First-principles data

CuAu-ordered CuInS2 [P-4m2], Ti substituting for In, 1 in 8 / PBEsol / substitution energy: -1.2 eV
ZnIn2SnO6 [R3, no. 146], Ge atom occupying a Sn lattice site, 1 in 7 / HSE06 (remark: doubtful: it includes the strain energy of another functional's geometry) / substitution energy: 0.0 eV
Y5Bi4Se [I4/m, no. 87], neutral Y vacancy (next to 5 Bi and 1 Se), 30-atom cell, from the pure elements / PBEsol / E_form: 2.9 eV
HfCl2Br2 [P2/c, no. 13] / PBE0 / calculated max. energy gap near E_F: 5.235 eV / calculated highest occupied to lowest unoccupied eigenvalue gap: 5.235 eV
Mg5Rh6Te [Cmmm, no. 65] / r2SCAN / cell volume per atom: 15 Å³ per atom
RhNi3 [I4/mmm, no. 139] / HSE06 (remark: doubtful: it includes the strain energy of another functional's geometry) / enthalpy of formation: -0.1 eV/atom
Au2SnBi2 [P21/m, no. 11] / optB86b-vdW (remark: doubtful: it includes the strain energy of another functional's geometry) / enthalpy of formation: 0.0 eV/atom
ScCo2 [Fd-3m], neutral Sc-on-Co antisite, 24-atom cell / r2SCAN / mean outward displacement of first-shell atoms from the defect site: 0.080 angstrom / maximum host-atom displacement: 0.102 angstrom
SrCu2Se2(11-20) slab [P-3m1, no. 164], 8.2 Å film / HSE06 / calculated bandgap energy: 1.9 eV
Sr2AlNbO6 [Fm-3m], Sn substituting for Nb, 1 in 4 / LC-ωPBE (remark: doubtful: the k-mesh, or the interpolation on it, may be too coarse) / calculated max. energy gap near E_F: 7.138 eV / total spin moment per cell: 0.500 Bohr magnetons
Ba2InTe4 [P21/m, no. 11] / PET-OMAD-S (machine-learned potential) / enthalpy of formation: -1.1 eV/atom
InCu3Au4Sn4 [C2/m, no. 12] / PET-OMat-S (machine-learned potential) / cell volume per atom: 20 Å³ per atom
Cs2ZnPo2 [C2/c] / HSE06 / calculated max. energy gap near E_F: 2.191 eV / calculated highest occupied to lowest unoccupied eigenvalue gap: 2.191 eV
Mg3Pd4Al2 [P-3m1, no. 164], neutral Al-on-Pd antisite defect (8-fold site), 36-atom cell / AM05 / DOS within ~0.4 eV of E_F: 0.327 states/eV per atom
Mo4W2Si3 [C2, no. 5] / TPSS / calculated bandgap energy: 0.0 eV
Al2SiS(110) slab [I-42d, no. 122], 7.8 Å film / PET-OMat-S (machine-learned potential) / surface energy per unit area: 0.7 J/m^2
Li2Ti6O13 [C2/m, no. 12] / r2SCAN / calculated max. energy gap near E_F: 3.424 eV / calculated highest occupied to lowest unoccupied eigenvalue gap: 3.424 eV; vs observed: band gap = 3.52 eV (powder)
Pb2Bi2Se5 [P-3m1, no. 164], Cu atom occupying a Pb lattice site, 1 in 8 / HLE17 / calculated max. energy gap near E_F: 1.115 eV / calculated highest occupied to lowest unoccupied eigenvalue gap: 0.000 eV
Mg4RhAu2Ag(11-20) slab [R-3m, no. 166], 9.1 Å film / PBEsol / electron work function: 4.1 eV
CoPd2Ni5 [R3m], Li substituting for Ni (site 3 of 5), 20% Li / PBEsol+DMFT / maximum PM-phase persistent d-shell moment: 1.514 Bohr magnetons / instantaneous d-shell moment (maximum over sites): 1.854 Bohr magnetons
CoSbS3 [C2/m], sheet, 2 layers / LDA / ionization potential: 5.3 eV
Ru12AlGa2 [I4/m, no. 87] / LDA (remark: doubtful: it includes the strain energy of another functional's geometry) / enthalpy of formation: 0.0 eV/atom
Hf2NbVN4 [Cm, no. 8] / PBEsol / cell volume per atom: 11 Å³ per atom
Cu2Ni3Ge2(10-11) slab [R-3m, no. 166], 10.1 Å film / r2SCAN / DOS within ~0.2 eV of E_F: 0.599 states/eV per atom